At the LDA level, the InAlO3(10-10) surface [P63/mmc] (d_slab = 5.6 Å) shows a VBM depth below vacuum of 6.4 eV.
At the PBE level, the GaAl2P3(11-20) surface [P3m1] (d_slab = 7.7 Å) shows a VBM depth below vacuum of 5.6 eV.
According to LDA, an isolated sheet of HfS2 has a VBM depth below vacuum of 6.5 eV.
At the HSE06@PBE level, the rutile GeO2(101) surface [P42/mnm] (d_slab = 9.7 Å) shows a VBM depth below vacuum of 8.7 eV.
According to HSE06@PBE, an isolated sheet of Ge2Sb4Se3Te5 [Cm] (1 ML) (remark: doubtful) has a VBM depth below vacuum of 6.0 eV.
According to PBEsol, the GaAl3O6(11-20) surface [R-3] (d_slab = 9.8 Å) has a VBM depth below vacuum of 7.6 eV.
According to r²SCAN+rVV10, an isolated sheet of black As (3 monolayers) has a VBM depth below vacuum of 4.5 eV.
At the optB88-vdW level, an isolated sheet of HfZrSnSe6 shows a VBM depth below vacuum of 5.9 eV.
At the LDA level, the rutile SnO2(001) surface [P42/mnm] (d_slab = 4.9 Å) shows a VBM depth below vacuum of 6.3 eV. In the lab, SnO2 (P42/mnm) shows an ionisation energy of 7.9 eV.
At the PBE level, the CdZn2S3(100) surface [I-4m2] (d_slab = 5.9 Å) shows a VBM depth below vacuum of 5.9 eV.
According to r²SCAN+D3(BJ), an isolated sheet of BiSbSe3 [R3m] (1 ML) (remark: doubtful) has a VBM depth below vacuum of 5.8 eV.
According to r²SCAN+D4, the α-LiAlO2(11-20) surface [R-3m] (d_slab = 4.2 Å) has a VBM depth below vacuum of 5.5 eV.
At the r²SCAN level, a (11-20) film of InN (about 7 Å thick, with Sc for the outermost In) shows a VBM depth below vacuum of 3.9 eV.
At the PBEsol+D3(BJ) level, the rock-salt MgS(110) surface [Fm-3m] (d_slab = 9.2 Å) shows a VBM depth below vacuum of 4.7 eV.
According to LDA, a sheet of CdZnCl4 [C2/m] (1 layer) has a VBM depth below vacuum of 8.0 eV.
At the PBEsol level, the Mg4ZnO5(110) surface [I4/m] (d_slab = 4.7 Å) shows a VBM depth below vacuum of 4.7 eV.
According to PBEsol, the NaH(110) surface [Fm-3m] (d_slab = 10.2 Å) has a VBM depth below vacuum of 4.1 eV.
At the LDA level, an isolated sheet of Bi4S3Te3 [Cm] (2 monolayers) (remark: doubtful) shows a VBM depth below vacuum of 4.9 eV.
According to vdW-DF, the (0001) surface plane of quartz (SiO2) [P3221] (d_slab = 7.3 Å) has a VBM depth below vacuum of 8.7 eV. In the lab, SiO2 (amorphous) shows an ionisation energy of 9.4 eV.
According to LDA, the (010) surface of monoclinic Cu2GeS3 [Cc] (11.1 Å film) has a VBM depth below vacuum of 5.3 eV.
At the WC level, the Cd3Hg2SeTe4(100) surface [I-4m2] (d_slab = 9.3 Å) shows a VBM depth below vacuum of 5.2 eV.
According to PBE+D3, the GaP(110) surface (d_slab = 5.8 Å) has a VBM depth below vacuum of 5.4 eV. In experiments on it, the ionisation energy is 6.01 eV ((110) face).
At the HSE06@PBE level, the thortveitite-type Mg2As2O7(110) surface (d_slab = 15.5 Å) shows a VBM depth below vacuum of 9.0 eV.
According to PBE, the Ag2CO3(001) surface [P21/m] (d_slab = 10.0 Å) has a VBM depth below vacuum of 6.1 eV.